Crystal & Symmetry & Method & Result & experimental value \\
\hline
chalcopyrite ZnGeAs2 & I-42d & r2SCAN & shear modulus 44 GPa; Young's modulus 109 GPa & - \\
TiNbO4 & Cmmm & PBE & formation energy -2.77 eV/atom & - \\
indium tungsten oxide In2WO6 & P2_12_12, No. 18 & HSE06 & calculated band gap 4.10 eV & - \\
AgBiOS & Pcca, No. 54 & r2SCAN+rVV10 & formation energy -0.76 eV/atom & - \\
cobalt hydride Co2H & P-3m1, No. 164 & r2SCAN & volume 7.7 Å³/atom & - \\
NaMnP2O7 & C2, No. 5 & r2SCAN+U & volume 11.1 Å³/atom & NaMnP2O7 (P-1): volume = 12.18 Å³/atom (diffraction) \\
PdVO3(SO4) & P2_1, No. 4 & r2SCAN+rVV10 & volume 14.2 Å³/atom & - \\
LiMn6In2Sn4 intermetallic & Amm2, No. 38 & r2SCAN & largest atomic moment 3.66 μB; magnetisation 0.00 T; size of the spin polarisation at Fermi level 0.0 %; lead of parallel spins over the best other order -32 meV per magnetic atom & - \\
Rb2NiSb2 & Cmcm & r2SCAN & volume 34.4 Å³/atom & - \\
yttrium iron oxide YFe2O4 & P2/m, No. 10 & r2SCAN+U & calculated band gap 1.02 eV & - \\
beta-NaCaAlF6 & - & PBE0 & calculated band gap 10.26 eV & - \\
LiLa2HO3 & Immm, No. 71 & r2SCAN & shear modulus 80 GPa; Young's modulus 199 GPa & - \\